DFT-PBEsol run on BaSiP2O8 (C2/m, #12) finished: electron effective mass = 0.50 electron masses
DFT-PBEsol run on ordered Al1.5Ga0.5Te3 (P1, #1) (remark: doubtful) finished: static dielectric constant = 12.0
DFT-r2SCAN run on Cs2CaI4 (I4/mmm), -0.8% biaxial strain in the (001) plane (remark: without LO-TO splitting) finished: highest zone-center phonon = 198 cm⁻¹
DFT-r2SCAN run on IrHf2 (I4/mcm, #140) finished: lowest optical phonon at the zone centre (negative if imaginary) = 84.50 cm⁻¹
rVV10 run on Ca3Sb2S4Te2 (R-3m, #166), +1.5% biaxial (0001) strain at constant perpendicular cell length finished: energy relative to the unstrained cell = 4.217 meV/atom, mean in-plane stress, positive in tension = 1.617 GPa
PBEsol+D3 run on kesterite-type SnCu2MgSe4 finished: formation energy = -0.49 eV per atom
SevenNet-0 (machine-learned potential) run on Ag2AcBSe3S (P1, #1) finished: formation energy = -0.75 eV per atom
DFT-PBEsol run on PtPdCu8 (P4/m, #83) finished: lowest optical phonon at the zone centre (negative if imaginary) = 102.8 cm⁻¹
DFT-PBEsol run on monoclinic NiP2 finished: volume = 14.2 Å³ per atom; vs experimental value: volume = 14.50 Å³/atom (diffraction)
DFT-r2SCAN run on Zr5SiN8 (R-3m) finished: electron effective mass = 0.38 electron masses
DFT-HSE06 run on rutile GeO2 (P42/mnm, #136) (remark: doubtful: two programs disagree under PBEsol) finished: theoretical band gap = 3.82 eV; vs experimental value: band gap = 4.68 eV (rutile)
MS1 run on PbS (F-43m, #216) finished: volume = 36.2 Å³ per atom; vs experimental value: PbS (Fm-3m): volume = 26.15 Å³/atom (diffraction)